First-principles data

- Al₃PAs₂(112̄0) surface [P3m1, #156], 8.0 Å thick: HSE06 calculated direct gap Eg,dir 2.124 eV
- BeSiP₂, slab cut parallel to the (112̄0) plane, roughly 11 angstroms thick, using the ordered phase's crystallographic axes: HSE03 calculated direct gap Eg,dir 1.379 eV
- NbCuO₃(112̄0) surface [R3̄c, #167], 7.7 Å thick: PBE calculated direct gap Eg,dir 0.996 eV [experimental value: bulk NbCuO3 (C2/m): smallest direct gap = 2.09 eV (powder, diffuse reflectance)]
- InBNP [R3m], (11-20) surface, 6.8 Å film: PBE calculated direct gap Eg,dir 0.577 eV
- brookite TiO₂(0 1 0) surface [Pbca, #61], 9.2 Å thick: PBEsol calculated direct gap Eg,dir 2.572 eV [experimental value: bulk TiO2 (brookite, Pbca): band gap = 3.2 eV (direct)]
- AgInGe2O6 [R-3], (11-20) surface, 7.8 Å film: PBEsol calculated direct gap Eg,dir 1.028 eV
- TiHfS₄ [P2/m, #10]: GLLB-SC calculated direct gap Eg,dir 0.860 eV
- WMoSe4 [Pmmn]: HSE06+D3(BJ)-ATM calculated direct gap Eg,dir 1.598 eV [experimental value: WMoSe4 (alloy, P63/mmc): smallest direct gap = 1.56 eV (optical absorption at room temperature)]
- Zn₃Cd₂S₃Te₂(112̄0) surface [R3m, #160], 6.1 Å thick: PBE+D3 calculated direct gap Eg,dir 1.924 eV
- GaBAs₂ [R3m, #160]: HSE06@PBE calculated direct gap Eg,dir 0.841 eV
- wurtzite ZnTe [P63mc]: rev-vdW-DF2 calculated direct gap Eg,dir 1.278 eV [experimental value: ZnTe (P63mc): band gap = 2.3 eV (nanostructure, micro-photoluminescence of single nanowires at room temperature)]
- cotunnite-type PbF₂(0 1 0) surface, 9.6 Å thick: PBE0@PBE calculated direct gap Eg,dir 6.304 eV [experimental value: bulk PbF2 (cubic, Fm-3m): band gap = 5.0 eV]
- WSSe [Cm], sheet, 2 layers: HSE06@PBE calculated direct gap Eg,dir 2.128 eV [experimental value: WSSe (alloy, P63/mmc): optical gap = 1.77 eV (1 layer, micro-photoluminescence peak)]
- layered hexagonal AlN(101̄0) surface, 8.6 Å thick: PBEsol calculated direct gap Eg,dir 1.897 eV [experimental value: AlN (F-43m): smallest direct gap = 5.93 eV (film, spectroscopic ellipsometry)]
- GaP(1 1 0) surface, 13.6 Å thick: HSE06@PBE calculated direct gap Eg,dir 2.442 eV [experimental value: bulk GaP (F-43m): smallest direct gap = 2.9 eV (300 K)]
- AgHF₂(112̄0) surface [R3̄m, #166], 3.7 Å thick: PBEsol calculated direct gap Eg,dir 2.519 eV
- ZrSSe [P3m1, #156], ultrathin sheet, 1 ML: HSE06@PBE calculated direct gap Eg,dir 2.365 eV
- ilmenite-type NbLiO₃(0001) surface [R3̄, #148], 13.9 Å thick: vdW-DF calculated direct gap Eg,dir 3.982 eV [experimental value: bulk NbLiO3 (R3c): smallest direct gap = 4.3 eV (single crystal, 298 K, direct transition)]
- SnSi₃(0 0 1) surface [Cmcm, #63], film thickness: 6.0 Å, termination: H: PBEsol calculated direct gap Eg,dir 1.365 eV
- Ni₂TiSrSb₂(112̄0) surface [R3m, #160], 6.5 Å thick: PBE (remark: doubtful: the gap is so narrow that the bands may be crossed or inverted) calculated direct gap Eg,dir 0.156 eV
- zinc-blende InP [F-43m]: HSE06@PBE calculated direct gap Eg,dir 1.363 eV [experimental value: band gap = 1.34 eV (cubic, 293 K)]
- anti-CdCl2-type Cs₂O(112̄0) surface, 4.1 Å thick: HSE06@PBE calculated direct gap Eg,dir 1.976 eV [experimental value: bulk Cs2O (R-3m): smallest direct gap = 2.2 eV (powder, 4.2 K, optical absorption)]
- In₂O₃, slab cut parallel to the (0001) plane, around 10 Å in thickness: revTPSS calculated direct gap Eg,dir 1.417 eV
- SnHf₂S₆ [C2/m, #12]: HSE06@PBE calculated direct gap Eg,dir 2.262 eV